{"formula": "HfTi3N4 (hafnium titanium nitride)", "sg": "No. 65", "xc": "GFN1-xTB (tight binding)", "mean atomic volume [Å3/atom]": 9}
{"formula": "WMoTe4 (tungsten molybdenum telluride)", "sg": "No. 156", "xc": "rev-vdW-DF2", "ΔE relative to the P-3m1 configuration [meV/atom]": 0.005}
{"formula": "Ca-Pb compound CaPb2", "sg": "No. 194", "case": "(0001)-plane biaxial strain: -3%, cell clamped out of plane", "xc": "DFT-r2SCAN", "N(E) within ~0.2 eV of E_F [states/eV per atom]": 0.442, "energy relative to the unstrained structure [meV/atom]": 22.83, "average in-plane stress (tensile positive) [GPa]": -4.006}
{"formula": "As2MoP2W", "sg": "No. 8", "case": "-1% uniaxial deformation along [001]", "xc": "vdW-DF-cx", "N(E) within ~0.2 eV of E_F [states/eV per atom]": 0.193, "energy relative to the unstrained structure [meV/atom]": 1.055, "σ_uniaxial (tensile > 0) [GPa]": -2.230}
{"formula": "BaSrZr2O6 (barium strontium zirconium oxide)", "sg": "No. 25", "xc": "HSE06@PBE", "calculated bandgap [eV]": 5.2}
{"formula": "Cd4HgSe5 (cadmium mercury selenide)", "sg": "No. 119", "case": "+3% biaxial strain parallel to (100)", "xc": "DFT (LDA)", "energy relative to the unstrained structure [meV/atom]": 12.48, "average in-plane stress (tensile positive) [GPa]": 2.373}
{"formula": "Ga2In2SSe3", "sg": "No. 156", "case": "-2% biaxial strain parallel to (0001)", "xc": "MACE-MPA-0+D3(BJ) (machine-learned potential)", "energy relative to the unstrained structure [meV/atom]": 6.957, "average in-plane stress (tensile positive) [GPa]": -2.116}
{"formula": "Ge2N8SiSn3", "sg": "No. 6", "case": "+0.75% uniaxial deformation along [100]", "xc": "DFT-PBE", "electron effective mass m* [m_0]": 0.19}
{"formula": "AsCl2Cu3P2", "sg": "No. 42", "case": "pressure: 3 GPa", "xc": "PET-OMAD-S (machine-learned potential)", "mean atomic volume [Å3/atom]": 18}
{"formula": "Al4P3As", "sg": "Amm2", "case": "+2% biaxial strain in the (001) plane", "xc": "GFN1-xTB (tight binding)", "energy relative to the unstrained structure [meV/atom]": 4.922, "average in-plane stress (tensile positive) [GPa]": 1.772}
{"formula": "B2O6Rb2V", "sg": "No. 166", "xc": "DFT-r2SCAN", "magnetic moment per atom [Bohr magnetons per atom]": 0.1}
{"formula": "PdNiGe2 (palladium nickel germanide)", "sg": "No. 31", "xc": "DFT-PBEsol", "N(E) within ~0.2 eV of E_F [states/eV per atom]": 0.269}
{"formula": "NbCr2Si6 (niobium chromium silicide)", "sg": "No. 21", "xc": "DFT-PBE", "D_calc [g/cm^3]": 5.196, "mean nearest-neighbour distance [Å]": 2.484, "cell length a [Å]": 4.609, "unit-cell parameter b [Å]": 7.883, "c [Å]": 6.428, "Cr-site bond length averaged over the 10 nearest neighbours [Å]": 2.586}
{"formula": "TaP (tantalum phosphide)", "sg": "No. 187", "case": "same cell size and shape as MoP", "xc": "PW91+SOC", "N(E) within ~0.2 eV of E_F [states/eV per atom]": 0.164, "mean Fermi velocity ⟨v_F⟩ [10⁵ m/s]": 3.756}
{"formula": "C2N3Zr5", "sg": "No. 166", "xc": "DFT-r2SCAN", "cell length a [Å]": 3.282, "c [Å]": 40.17, "D_calc [g/cm^3]": 6.941, "mean nearest-neighbour distance [Å]": 2.305, "min. C–1NN distance [Å]": 2.306, "longest C–neighbour distance in the first coordination sphere [Å]": 2.315}
{"formula": "NbRuNiSi2 (niobium ruthenium nickel silicide)", "sg": "No. 119", "xc": "DFT-PBE", "D_calc [g/cm^3]": 7.308, "mean nearest-neighbour distance [Å]": 2.426, "cell length a [Å]": 3.723, "c [Å]": 10.13, "Nb-site bond length averaged over the 16 nearest neighbours [Å]": 3.009}
{"formula": "NaSbSe2", "sg": "No. 166", "xc": "HSE06@PBE", "calculated bandgap [eV]": 1.2, "expt.": "NaSbSe2 (Fm-3m): band gap = 1.3 eV (298 K, approximate)"}
{"formula": "WSnTe4 (tungsten tin telluride)", "sg": "No. 31", "xc": "rev-vdW-DF2", "N(E) within ~0.4 eV of E_F [states/eV per atom]": 0.542}
{"formula": "Y2In3N5", "sg": "R-3m", "xc": "PET-OMat-S+D3(BJ) (machine-learned potential)", "bulk elastic modulus [GPa]": 165}
{"formula": "Ba2OsGaO6 (barium osmium gallium oxide)", "sg": "No. 225", "xc": "DFT (LDA)", "remark": "not the ground state", "largest single-site spin moment (m_max) [μB]": 1.550}
{"formula": "Bi6SeTe5", "sg": "No. 156", "xc": "PET-OMAD-S+D3(BJ) (machine-learned potential)", "formation enthalpy [eV/atom]": -0.2}
{"formula": "KTlCl2 (potassium thallium chloride)", "sg": "No. 164", "xc": "DFT-r2SCAN", "elastic constant C13 [GPa]": 16.28, "elastic constant C33 [GPa]": 37.96, "elastic constant C44 [GPa]": 12.80, "ν (Hill average)": 0.330, "longitudinal wave velocity of the polycrystalline aggregate [km s⁻¹]": 2.768, "polycrystalline transverse sound velocity [km s⁻¹]": 1.395}
{"formula": "CsHfF3 (cesium hafnium fluoride)", "sg": "No. 221", "xc": "DFT-PBEsol", "mean atomic volume [Å3/atom]": 17}
{"formula": "CdCuCl4 (cadmium copper chloride)", "sg": "No. 82", "xc": "DFT-PBE", "magnetic moment per atom [Bohr magnetons per atom]": 0.2}
{"formula": "BrIn2N", "sg": "No. 187", "xc": "PET-MAD-S 1.6 (machine-learned potential)", "remark": "doubtful: it includes the strain energy of another functional's geometry", "formation enthalpy [eV/atom]": -0.1}
{"formula": "SnWO5 (tin tungsten oxide)", "sg": "No. 6", "xc": "rSCAN", "remark": "doubtful: it includes the strain energy of another functional's geometry", "formation enthalpy [eV/atom]": -2.0}
{"formula": "wurtzite InP", "sg": "P63mc", "case": "+1.6% uniaxial strain along [1-100]", "xc": "SevenNet-l3i5 (machine-learned potential)", "mean atomic volume [Å3/atom]": 27, "expt.": "unstrained InP (F-43m): volume = 25.03 Å³/atom (diffraction)"}
{"formula": "WTi3O8 (tungsten titanium oxide)", "sg": "No. 21", "case": "(010)-plane biaxial strain: +3%, cell clamped out of plane", "xc": "PW91", "remark": "doubtful: the average over energy may be far from the value at the Fermi level itself, and can even change the other way", "N(E) within ~0.4 eV of E_F [states/eV per atom]": 0.485, "spin polarisation in the vicinity of the Fermi level [%]": 48.39}
{"formula": "ferroelectric orthorhombic HfO2", "case": "+2% uniaxial deformation along [100]", "xc": "HSE06@PBE", "calculated bandgap [eV]": 6.3, "expt.": "unstrained HfO2 (phase not stated): band gap = 5.8 eV"}
{"formula": "AgB2C2In", "sg": "No. 164", "case": "pressure: 3 GPa", "xc": "PW91", "N(E) within ~0.2 eV of E_F [states/eV per atom]": 0.188}
{"formula": "AsGa4P2Sb", "sg": "No. 111", "xc": "DFT (LDA)", "elastic constant C33 [GPa]": 120.1, "elastic constant C44 [GPa]": 57.32, "ν (Hill average)": 0.244, "Vickers hardness (empirical model) [GPa]": 6.989, "longitudinal wave velocity of the polycrystalline aggregate [km s⁻¹]": 5.219, "polycrystalline transverse sound velocity [km s⁻¹]": 3.035}
{"formula": "Ru-Co-Ni compound Ru2CoNi", "sg": "No. 187", "xc": "DFT-PBEsol", "magnetic moment per atom [Bohr magnetons per atom]": 0.2}